Ba1 La1 P2 Pd2 [P-3m1] (at 3 GPa) was studied in PET-MAD-S 1.6 (machine-learned potential), where its average volume per atom equals 21.8 A^3/atom.
Al2CO [I-42d] was studied in DFT-r2SCAN, where its hole effective mass m_h* harmonically averaged over directions equals 1.317 m_e.
Within HISS, I6 Mg1 V2 [C2/m] is found to have a total magnetic moment per atom of 0.67 μ_B/atom.
beta-GaN (-3% (110) biaxial strain, out-of-plane dimension fixed) was studied in DFT-r2SCAN, where its E(ε) − E(0) equals 33.66 meV/atom and its average in-plane normal stress (+ tensile, − compressive) equals -16.24 GPa.
Within SCAN, As2 Se1 Te2 [R-3m] is found to have an effective mass of electrons of 0.09 m_e.
Within DFT-PBEsol, ZrTiGe2Si2 [C2] is found to have a longitudinal sound speed in the polycrystalline material of 6.647 km/s, a shear sound speed (polycrystalline) of 4.031 km/s and a Debye temperature from elastic wave velocities of 528.2 K.
B2 ScRu [Pm-3m] was studied in DFT-PBEsol, where its N(E) within ~0.4 eV of E_F equals 0.918 states/eV per atom and its frequency of the highest optical mode at Γ in the computed cell equals 263.7 cm-1.
Within AM05, tetragonal BaO2 is found to have an average volume per atom of 16.6 A^3/atom. Experiment gives it a volume of 16.33 Å³/atom (diffraction).
Within DFT-PBEsol, CeZrPd2Sb2 [C2/m] (-3% uniaxial strain along [11-20]) is found to have an average volume per atom of 21.0 A^3/atom.
Within DFT-HSE06, CaY2SnO6 [R3] (+4.5% biaxial strain in the (10-10) plane, other dimensions held) is found to have a mean nearest-neighbour (NN) spacing of 2.175 angstrom, a smallest first-neighbour distance of oxygen of 2.093 angstrom and a longest O bond length in the first coordination shell of 2.687 angstrom.
In1 Ta3 [P4/mmm] was studied in DFT-PBEsol, where its room-temperature resistivity equals 26.5 uOhm cm.
sphalerite-type CdTe (uniaxial strain ε = +1% along [111]) was studied in rMS-RPBEl, where its average volume per atom equals 36.0 A^3/atom. Measurements on unstrained CdTe (F-43m) find a volume of 34.01 Å³/atom (diffraction).
Within DFT-PBEsol, Ni4 Sn1 Y1 [Cmmm] is found to have a N(E) within ~0.2 eV of E_F of 0.766 states/eV per atom.
Within DFT-HSE06, Al2 As3 In2 Sb1 [P-4m2] (uniaxial strain ε = +0.75% along [001]) is found to have an a of 4.232 angstrom, a unit cell dimension c of 12.09 angstrom, a mass per unit volume of 4.834 g/cm3, a mean nearest-neighbour (NN) spacing of 2.570 angstrom, a smallest first-neighbour distance of arsenic of 2.501 angstrom and a longest As bond length in the first coordination shell of 2.641 angstrom.
In1 Sc2 Zn1 [Fm-3m] was studied in DFT-r2SCAN, where its average volume per atom equals 20.5 A^3/atom.
Ga4 Se1 Te3 [P3m1] was studied in DFT (LDA), where its shear modulus (VRH average) equals 18.02 GPa, its VRH-averaged elastic modulus E equals 44.93 GPa, its c11 equals 81.93 GPa, its c12 equals 21.46 GPa, its c13 equals 12.19 GPa and its c33 equals 35.51 GPa.
Within r2SCAN+D3(BJ), zircon-type LuVO4 is found to have an average high-frequency dielectric constant of 4.147, a zero-frequency electronic refractive index (directional average) of 2.037 and a n_e − n_o of 0.179.
Within DFT-HSE06, Cd3 S1 Se4 Zn2 [Imm2] (+1.5% (001) biaxial strain, out-of-plane dimension fixed) is found to have a theoretical VBM–CBM gap of 1.75 eV.
Ge1 Pt4 Si1 [Imma] was studied in WC (remark: doubtful: it includes the strain energy of another functional's geometry), where its ΔE_f equals -0.45 eV per atom.
Ru3 W1 [P63/mmc] was studied in HISS, where its theoretical VBM–CBM gap equals 0.00 eV.
Within PBEsol on HSE06 bands + SOC, Al1 Ge1 Re1 [P4/nmm] is found to have a direction-averaged μ_e at room temperature of 198.2 cm²/Vs, an electron mobility (⊥ c, 300 K) of 171.3 cm²/Vs and a 300 K electron mobility along the crystallographic c-axis of 252.0 cm²/Vs.
Mg3 Se2 Te3 Zn2 [Imm2] was studied in DFT-PBEsol, where its compression modulus equals 45 GPa.
Within HSE03, AgPtPd2 [P4/mmm] (on the lattice of MgPtPd2) (remark: doubtful) is found to have a N(E) within ~0.2 eV of E_F of 0.730 states/eV per atom and an average band velocity magnitude at E_F of 3.892 10⁵ m/s.
ScPdPtSn [F-43m] was studied in PET-MAD-S 1.6 (machine-learned potential), where its ΔE_f equals -0.93 eV per atom.